WOCl4 (I4, tetragonal) was studied in RPBE (remark: it relaxed far from the starting structure), where its lattice constant a equals 9.506 Å and its lattice constant c equals 5.594 Å. In the lab, WOCl4 (I4) shows a = 8.48, c = 3.99 Å.
Within revTPSS, TlInP2Se6 (P-1) is found to have a volume of 27.7 Å³/atom. When it is measured, the volume is 26.06 Å³/atom (175 K, diffraction).
Tl3PS4 (Pnma) was studied in vdW-DF3-opt2, where its formation energy equals -0.44 eV/atom.
Within r2SCAN+rVV10, cubic Sc2O3 is found to have an elastic constant C33 of 290 GPa, an elastic constant C44 of 93.4 GPa and an elastic constant C66 of 93.4 GPa.
Within HSEsol, NaB3O5 (P21/c) is found to have a lattice constant a of 8.953 Å, a lattice constant b of 11.018 Å, a lattice constant c of 12.024 Å and a cell angle β of 90.59 degrees.
zinc-blende GaP (F-43m) was studied in BEEF-vdW, where its formation energy equals -0.44 eV/atom. As measured, GaP (F-43m) has a formation enthalpy of -100.4 kJ/mol (zincblende, 298.15 K).
Within r2SCAN+D3, scheelite-type MoBaO4 (I41/a, tetragonal) is found to have a bulk modulus of 66 GPa. Experiment gives it a bulk modulus of 56 GPa (scheelite, high-pressure synchrotron powder X-ray diffraction).
Within r²SCAN, ZrO2 (P42/nmc) is found to have a static dielectric constant of 55.9. In the lab, it shows a static permittivity of 26 (tetragonal, ceramic, 298 K, at 100 kHz).
pyrite FeS2 (Pa-3) was studied in r2SCAN+D3, where its isotropic shear modulus equals 151 GPa, its isotropic Young's modulus equals 346 GPa, its isotropic Poisson's ratio equals 0.145, its elastic constant C11 equals 426 GPa, its elastic constant C12 equals 30.6 GPa and its elastic constant C13 equals 30.6 GPa. In experiments on it, the shear modulus is 132.5 GPa (pyrite, isotropic polycrystalline average), the Young's modulus is 286.8 GPa (pyrite, 298 K, average value), the Poisson's ratio is 0.15 (pyrite, isotropic polycrystalline average), the C11 is 381.8 GPa (cubic, single crystal) and the C12 is 31 GPa (pyrite, single crystal, 298 K).
Within r²SCAN, CuRb2Cl4 (Cmce, orthorhombic) is found to have a lattice constant a of 15.664 Å, a lattice constant b of 7.146 Å and a lattice constant c of 7.149 Å. Experimentally, it has a = 15.54 Å (295 K, neutron powder diffraction, on the paper's own axes).
Within RPBE, CuHo2BaO5 (Pnma, orthorhombic) (remark: of the electrons alone, at long wavelengths) is found to have a refractive index of 2.48 and a birefringence of 0.483.
CaGeO3 perovskite (Pnma, orthorhombic) was studied in vdW-DF-cx, where its elastic constant C33 equals 312 GPa, its elastic constant C44 equals 119 GPa and its elastic constant C66 equals 137 GPa.
Within RPA, β-PbO2 (P42/mnm) (on the r2SCAN structure) is found to have a cohesive energy of 3.58 eV per atom. In the lab, it shows a cohesive energy of 3.34 eV per atom (heats of formation).
EuCd2P2 (P-3m1) was studied in PBE0, where its lattice constant a equals 4.341 Å and its lattice constant c equals 7.196 Å. In the lab, it shows a = 4.325, c = 7.177 Å (trigonal CaAl2Si2-type, 298 K, XRD).
Within PBEsol, beta-AlK3F6 (I4/m, tetragonal) is found to have a lattice constant a of 13.292 Å and a lattice constant c of 8.578 Å.
Within PBEsol, KTA (KTiO5As) is found to have a static dielectric constant of 20.7. In the lab, it shows a static permittivity of 18.
Within LAK, tetragonal WSi2 (I4/mmm) is found to have a lattice constant a of 3.224 Å and a lattice constant c of 7.824 Å. In the lab, WSi2 (I4/mmm) shows a = 3.21 Å (MoSi2 type).
Within MS2, BaKB5O9 (P21/c, monoclinic) is found to have a lattice constant a of 6.674 Å, a lattice constant b of 14.533 Å, a lattice constant c of 8.511 Å and a cell angle β of 104.37 degrees.
Within PBE0, alpha-Sb5O7I (cell and ions relaxed in r2SCAN+rVV10) is found to have a calculated least direct gap of 4.27 eV. In the lab, it shows an optical gap of 3.3 eV (2MC, single crystal, 298 K, optical absorption edge).
Within PET-OMATPES (a learned potential that was trained on r2SCAN), at its own relaxed structure and not DFT's, C14 Laves phase Fe2Ta is found to have a formation energy of -0.07 eV/atom. In the lab, it shows a formation enthalpy of -57.8 kJ/mol.
Within r2SCAN0, RbTiO(PO4) (Pna21) is found to have an isotropic shear modulus of 59.6 GPa, an isotropic Young's modulus of 148 GPa, an isotropic Poisson's ratio of 0.244, an elastic constant C11 of 180 GPa, an elastic constant C12 of 48.6 GPa and an elastic constant C13 of 52.9 GPa.
Within B3LYP, orthorhombic I (cell and ions relaxed in r2SCAN+rVV10) (remark: it relaxed far from the starting structure) is found to have a calculated least direct gap of 2.34 eV. Measurements on it find a band gap of 1.3 eV.
Within PBE0, Cu2O5S (C2/m, monoclinic) is found to have a formation energy of -1.09 eV/atom. When it is measured, the formation enthalpy is -223.8 kcal/mol (single crystal, 298 K).
skutterudite CoAs3 was studied in r2SCAN+D4, where its volume equals 17.0 Å³/atom. In the lab, it shows a volume of 17.26 Å³/atom (diffraction).